Within r2SCAN+rVV10, monoclinic Ba₂P₂Se₆ (space group P2₁/c) is found to have a ΔH_f of -1.22 eV/atom.

hexagonal LuBiCl₃F₃ (space group P6̄) was studied in hybrid DFT (HSE06), where its theoretical direct gap E_g^dir equals 4.99 eV, its ρ_calc equals 6.34 g/cc and its signed distance to the hull of all other phases (positive above) equals 210 meV per atom.

Measurements on HfO2 (P21/c) find a volume of 11.53 Å³/atom (diffraction). Within hybrid DFT (HSE06), tetragonal HfO₂ (space group P4₂/nmc) is found to have a volume per atom of 11.1 Å^3/atom.

monoclinic HgPt₂I₆ (space group Pc) was studied in r2SCAN+rVV10, where its ρ_calc equals 6.89 g/cc and its cohesive energy equals 2.59 eV/atom.

Within vdW-DF-cx, monoclinic Sm(OH)₂Br (space group P2₁/m) (remark: 4f levels left out) is found to have a theoretical direct gap E_g^dir of 4.08 eV.

Ca2Ni5Zn5 (space group Cmmm) was studied in DFT (r2SCAN), where its ρ_calc equals 6.49 g/cc, its signed distance to the hull of all other phases (positive above) equals 8 meV per atom, its cohesive energy equals 3.16 eV/atom and its density of states at the Fermi level equals 0.45 per eV per atom.

Within PBEsol+DMFT at 600 K, trigonal Cs₂LiCrBr₆ (space group P3̄m1) is found to have a relative spectral weight of the magnetic ions at the poorer edge of that gap of 60 %.

orthorhombic RhSn₂ (space group Cmce) was studied in DFT (r2SCAN), where its magnetic moment per atom equals 0.00 μB per atom.